{"formula": "cubic cesium thallium trichloride (CsTlCl3)", "sg": "Fm-3m", "case": "-1% biaxial strain parallel to (001)", "xc": "GLLB-SC", "calculated band gap E_g [eV]": 1.55, "experiment": "unstrained CsTlCl3 (perovskite): optical gap = 2.5 eV (approximate)"}
{"formula": "cubic cuprous oxide (Cu2O)", "sg": "Pn-3m", "xc": "SCAN", "calculated band gap E_g [eV]": 0.80, "experiment": "band gap = 2.0 eV (cuprite)"}
{"formula": "trigonal Ta3Nb3C2B4", "sg": "P-3m1", "xc": "r2SCAN meta-GGA", "calculated band gap E_g [eV]": 0.00}
{"formula": "SiGe3", "sg": "P3m1", "case": "+3% biaxial strain in the (0001) plane", "xc": "TASK", "calculated band gap E_g [eV]": 0.21}
{"formula": "orthorhombic silver indium sulfide (AgInS2)", "sg": "Fdd2", "xc": "r2SCAN meta-GGA", "calculated band gap E_g [eV]": 0.81, "experiment": "AgInS2 (chalcopyrite, I-42d): band gap = 1.9 eV (direct, at unspecified low temperature, electroreflectance)"}
{"formula": "cubic ordered Hf0.25Ti0.75Se2", "sg": "P-43m", "case": "in the unit cell of HfZr3Se8", "xc": "r2SCAN meta-GGA", "calculated band gap E_g [eV]": 0.32}
{"formula": "trigonal ZrSn3Se8", "sg": "P-3m1", "xc": "rev-vdW-DF2", "calculated band gap E_g [eV]": 0.28}
{"formula": "rhombohedral chromium(III) sulfide", "xc": "HSE03", "calculated band gap E_g [eV]": 1.14, "experiment": "band gap = 0.98 eV (powder, UV-Vis absorption)"}
{"formula": "orthorhombic scandium niobate (ScNbO4)", "sg": "Pmn21", "xc": "LAK", "calculated band gap E_g [eV]": 3.07, "experiment": "ScNbO4 (P2/c): optical gap = 4.8 eV (from a fit with excitons, not a Tauc plot, at room temperature, by diffuse reflectance, on a powder)"}
{"formula": "BaAlSiH", "sg": "P3m1", "case": "+3% biaxial strain in the (10-10) plane, other dimensions held", "xc": "HSE06@PBE", "calculated band gap E_g [eV]": 1.07}
{"formula": "tetragonal lithium scandate (LiScO2)", "sg": "P41212", "case": "in the unit cell of LiAlO2", "xc": "HSE06 hybrid DFT", "calculated band gap E_g [eV]": 6.17}
{"formula": "monoclinic PtNiGeSi", "sg": "Pm", "case": "ε_[010] = +1.5%, uniaxial", "xc": "GGA-PBE", "calculated band gap E_g [eV]": 0.00}
{"formula": "monoclinic AgAl", "sg": "Pm", "case": "+3% biaxial strain parallel to (001)", "xc": "DFT-LDA", "calculated band gap E_g [eV]": 0.00}
{"formula": "tetragonal Ba2ZrTiO6", "sg": "I4/mmm", "case": "in the unit cell of Ba2ZrPbO6", "xc": "rev-vdW-DF2", "calculated band gap E_g [eV]": 2.01, "experiment": "unstrained Ba2ZrTiO6 (alloy, Pm-3m): band gap = 3.3 eV (diffuse reflectance)"}
{"formula": "monoclinic ordered Ge0.5Si0.5O2", "sg": "C2/c", "xc": "HSE06@PBE", "calculated band gap E_g [eV]": 6.09}
{"formula": "trigonal In2GaAl3As6", "sg": "P3m1", "xc": "PBEsol0", "calculated band gap E_g [eV]": 1.60}